DFT results

## Zn2HgS2Se in Cm
rev-vdW-DF2+U results
remark: doubtful: the gap is so narrow that the bands may be crossed or inverted
computed band gap: 0.10 eV

## ordered GaP0.4As0.4Sb0.2 in R3m, +1% equibiaxial strain in (10-10)
PET-OMAD-S (machine-learned potential) results
volume: 23.0 Å³ per atom

## Y2MgF8 in C2/m, -1.5% strain applied along the [010] axis
r²SCAN results
remark: without LO-TO splitting
top optical phonon: 602 cm⁻¹

## L21 Co2MnSb
PBEsol results
computed band gap: 0.00 eV

## yttrium oxide in Pbcn, under 10 GPa
DD-r2SCANH results
computed band gap: 7.21 eV
experiment: Y2O3 (cubic, Ia-3) at ambient pressure: band gap 5.6 eV

## SnMgAg in I4mm
HSE06 results
remark: doubtful: it relaxed to a cell whose proportions differ from the given one's by over 8%
density of states within about 0.2 eV of the Fermi level: 0.355 states/eV per atom
mean Fermi velocity: 9.861 10⁵ m/s
elastic constant C11: 68.50 GPa
elastic constant C12: 58.22 GPa
elastic constant C13: 39.39 GPa
elastic constant C33: 75.24 GPa

## GaIrRuMg in F-43m
r²SCAN results
volume: 14.0 Å³ per atom

## MgB2GeN4 in I-42m
M11-L results
mean electron mass: 0.65 electron masses

## CuPd2Ca2 in Immm
HSE06 results
remark: doubtful: it includes the strain energy of another functional's geometry
energy of formation: -0.65 eV per atom

## MoW2Ta in Immm
HISS results
volume: 16.1 Å³ per atom

## GaMn in P213
HSEsol results
net moment: 1.87 μB per atom

## ZnLaSi in I41md
PBEsol results
elastic constant C33: 177.3 GPa
elastic constant C44: 62.01 GPa
Poisson's ratio (Hill average): 0.212
longitudinal speed of sound in a polycrystal: 5.206 km/s
transverse speed of sound in a polycrystal: 3.148 km/s
elastic Debye temperature: 371.6 K

## ordered InAs0.4Sb0.6 in Imm2, (001) biaxial strain, ε∥ = -4.5%, ε⊥ = 0
HISS results
computed smallest direct gap: 0.856 eV
energy relative to the unstrained cell: 54.69 meV/atom
mean in-plane stress, positive in tension: -6.790 GPa
experiment: unstrained InAs0.4Sb0.6 (alloy, F-43m): optical gap 0.1 eV (298 K, approximate composition of gap minimum; may be raised by Moss-Burstein shift, optical absorption)

## Ga2SSe2 in I41md
N12 results
mean electron mass: 0.22 electron masses

## As4Se5 in P21/m
rVV10 results
lowest optical phonon at the zone centre (negative if imaginary): 17.78 cm⁻¹

## AlGa3N2As2 in P3m1
r²SCAN results
lattice constant a: 3.596 Å
lattice constant c: 11.92 Å
density: 5.151 g/cm³
mean distance to the nearest neighbour: 2.112 Å

## WNb4CN4 in P-6m2
PET-OMat-S (machine-learned potential) results
remark: without LO-TO splitting
top optical phonon: 683 cm⁻¹

## AlGa3N3Sb in Cm, +1.2% equibiaxial strain in (001)
PET-OMat-S (machine-learned potential) results
lowest optical phonon at the zone centre (negative if imaginary): 106.1 cm⁻¹

## SrBaB2O5 in P1
PBEsol results
elastic Debye temperature: 341.2 K

## SrAs2Sc2O7 in R32
r2SCAN+D3(BJ) results
energy of formation: -2.62 eV per atom

## MgCaLi2Br4Cl2 in P1
PBEsol results
computed band gap: 4.59 eV

## La2NiO2 in I4/mmm
r²SCAN results
remark: doubtful: the cell's symmetry or starting geometry may have kept it from a lower structure
net moment: 0.21 μB per atom

## Mg4SSe3 in Pm-3m, +1.6% uniaxial strain along [110]
optPBE-vdW results
volume: 20.4 Å³ per atom

## ordered InP0.875As0.125 in P3m1
r2SCAN+D4 results
mean electron mass: 0.07 electron masses

## antifluorite magnesium silicide
PBEsol results
lowest optical phonon at the zone centre (negative if imaginary): 259.3 cm⁻¹

## ordered In0.4Sc0.2Al0.4N in R3m
DSH results
computed band gap: 2.55 eV

## RhTaGe in F-43m
LDA results
shear modulus (Hill average): 78.40 GPa
Young's modulus (Hill average): 209.3 GPa
elastic constant C11: 284.3 GPa
elastic constant C12: 174.8 GPa
elastic constant C44: 99.72 GPa

## ordered Zn0.25Hg0.75S0.5Te0.5 in R3m
vdW-DF2 results
lowest optical phonon at the zone centre (negative if imaginary): 16.02 cm⁻¹

## cubic aluminum phosphide, +1.2% strain applied along the [111] axis
r²SCAN results
lattice constant a: 5.492 Å
density: 2.324 g/cm³
mean distance to the nearest neighbour: 2.375 Å
shortest distance from Al to its first shell of neighbours: 2.375 Å
longest distance from Al to its first shell of neighbours: 2.388 Å
mean transverse strain: -0.236 %
experiment: unstrained AlP (cubic, F-43m): a = 5.451 Å, density 2.4 g/cm³ (300 K)

## SrLaKF6 in P3
HSE06 results
bulk modulus: 56 GPa

## AlNi2Mn in Fm-3m
r²SCAN results
density: 6.901 g/cm³
mean distance to the nearest neighbour: 2.497 Å
lattice constant a: 5.767 Å
mean distance from the Ni site to its 8 nearest neighbours: 2.497 Å
experiment: a = 5.818 Å (powder, X-ray diffraction)

## VNb2CN2 in Cm
PBEsol results
remark: without LO-TO splitting
top optical phonon: 672 cm⁻¹